compound & space group & functional & density [g/cm³] & mean distance to the nearest neighbour [Å] & lattice constant a [Å] & lattice constant c [Å] & mean distance from the Lu site to its 8 nearest neighbours [Å] & expt. \\
\hline
LuBi2O4Cl & P4/mmm & GGA-PBEsol & 8.955 & 2.371 & 3.817 & 8.810 & 2.330 & a = 3.823, c = 8.856 Å (powder X-ray diffraction) \\